Calculated properties

BeZn4SeTe4 in Imm2, #44 (+1.5% biaxial strain parallel to (100)) was studied in r2SCAN meta-GGA, where its theoretical minimum direct band gap equals 1.742 eV.

Within PET-OMat-S (machine-learned potential), NaBC in P63/mmc, #194 is found to have an average volume per atom of 9.6 Å^3/atom.

AlB2N2P in I-4m2 (+1.5% uniaxial strain along [001]) was studied in r2SCAN meta-GGA, where its energy relative to the unstrained structure equals 2.190 meV per atom and its tension-positive uniaxial stress equals 5.270 GPa.

BiScS3 in P21/m was studied in r2SCAN meta-GGA, where its theoretical density equals 4.506 g/cc, its avg. NN distance rNN equals 2.604 Å, its cell length a equals 6.463 Å, its lattice parameter b equals 3.829 Å, its unit cell dimension c equals 10.49 Å and its conventional unit-cell parameter β equals 96.54 °.

Pb3ZnS2Te2 in R3m, #160 was studied in HSE06 hybrid DFT, where its theoretical electronic band gap equals 1.26 eV.

BeAg2SnS4 in I-42m, #121 was studied in PET-OMat-S (machine-learned potential) (remark: without LO-TO splitting), where its highest Γ-point phonon frequency equals 523 cm^-1.

Within r2SCAN meta-GGA, HZO in Pmn21, #31 (uniaxial [100] strain of +1.5%) is found to have a cell length a of 3.383 Å, a lattice parameter b of 5.538 Å, a unit cell dimension c of 6.461 Å, a theoretical density of 9.154 g/cc, an avg. NN distance rNN of 2.134 Å and a shortest Hf nearest-neighbour distance of 2.120 Å.

Sr3CoO6 in C2/m, #12 was studied in r2SCAN meta-GGA, where its average volume per atom equals 13.8 Å^3/atom.

Within HSE06 hybrid DFT, InGa5ScSb7 in R3m, #160 is found to have a theoretical minimum direct band gap of 0.678 eV.

Within PET-OMAD-S (machine-learned potential), SrLaRu2Ge2 in P4mm, #99 is found to have a ΔHf of -0.61 eV per atom.

Ba2SH2 in P-3m1, #164 (P = 6 GPa) was studied in DFT (PBEsol), where its average volume per atom equals 21.8 Å^3/atom.

Zr4AgGa in I422, #97 (uniaxial [100] strain of -0.8%) was studied in MACE-MPA-0 (machine-learned potential), where its energy relative to the unstrained structure equals 0.107 meV per atom and its tension-positive uniaxial stress equals -0.206 GPa.

Within PET-OMAD-S (machine-learned potential), orthorhombic LaYO3 in Pnma (+1.2% biaxial strain in the (001) plane) is found to have an average volume per atom of 15.4 Å^3/atom.

Within r2SCAN meta-GGA, Al4AsSbBi2 in P2/m, #10 (P = 1 GPa) is found to have a D(E) averaged from about 0.2 eV below to about 0.2 eV above EF of 0.418 states/eV per atom.

Within HSE06+D3(BJ), Ag2CS3 in P21/m, #11 is found to have a theoretical minimum direct band gap of 1.157 eV.

Within r2SCAN meta-GGA, Zn5SSe4 in I-4m2, #119 is found to have an average electron effective mass of 0.14 m_0.

Within WC+SOC, Rh2Cu in I4/mmm is found to have a theoretical electronic band gap of 0.00 eV.

Within DFT (PBEsol), CsAg2RhF6 in R-3, #148 is found to have an average electron effective mass of 0.54 m_0.

Sc3RuAg2 in P4/mmm, #123 was studied in HSE06 hybrid DFT, where its D(E) averaged from about 0.2 eV below to about 0.2 eV above EF equals 0.509 states/eV per atom, its VRH shear modulus G equals 43.49 GPa, its Hill-averaged Young's modulus equals 113.6 GPa, its c11 equals 178.7 GPa, its c12 equals 62.41 GPa and its c13 equals 71.97 GPa.

Within DFT (PBEsol), PtAg5 in P-6m2 is found to have a K0 of 142 GPa.

In3Al2P2As3 in R3m, #160 was studied in r2SCAN meta-GGA (remark: without LO-TO splitting), where its highest Γ-point phonon frequency equals 435 cm^-1.

CaMgGa3 in I-4m2 was studied in HSE12, where its c33 equals 137.1 GPa, its c44 equals 45.02 GPa, its VRH Poisson's ratio equals 0.185, its polycrystalline longitudinal sound velocity equals 5.079 km s⁻¹, its transverse wave speed cT in a polycrystalline solid equals 3.159 km s⁻¹ and its elastic-constant Debye temperature TD equals 376.1 K.

Within DFT (PBEsol), RhIrAl2 in Fm-3m, #225 (remark: without LO-TO splitting) is found to have a highest Γ-point phonon frequency of 343 cm^-1.

NbPt in P4/mmm was studied in RPA@r²SCAN, where its ΔHf equals -0.69 eV per atom.

Au3Cu in Pm-3m (+2.4% shear strain between [110] and [001]) was studied in MS1 (remark: doubtful: the k-mesh, or the interpolation on it, may be too coarse), where its D(E) averaged from about 0.2 eV below to about 0.2 eV above EF equals 0.288 states/eV per atom and its mean Fermi velocity ⟨vF⟩ equals 8.377 10⁵ m/s.

Within rVV10, Al2AsPSe8 in C2, #5 is found to have a lowest optical phonon frequency at Γ (imaginary shown as negative) of 46.63 cm^-1.

Within HSE06 hybrid DFT, MgZn3S4 in Amm2, #38 is found to have a theoretical electronic band gap of 3.52 eV. When Zn0.75Mg0.25S (alloy, P63mc) is measured, the band gap is 3.95 eV (film, 300 K, optical transmission).

Within DFT (PBEsol), cubic BaFeO3 in Pm-3m, #221 (+1.2% biaxial strain parallel to (111)) is found to have a lowest optical phonon frequency at Γ (imaginary shown as negative) of 153.2 cm^-1.

Rb3TaS2Se2 in Fmm2, #42 was studied in PET-OMAD-S (machine-learned potential), where its lowest optical phonon frequency at Γ (imaginary shown as negative) equals 37.34 cm^-1.

Within vdW-DF-cx, NaTe in C2/m, #12 is found to have an average volume per atom of 30.5 Å^3/atom.

Within DFT (PBEsol), RhCu4 in C2/m is found to have an average volume per atom of 11.9 Å^3/atom.

Within PET-MAD-S 1.6 (machine-learned potential), Tl2MgF4 in I4/mmm, #139 is found to have an average volume per atom of 16.2 Å^3/atom.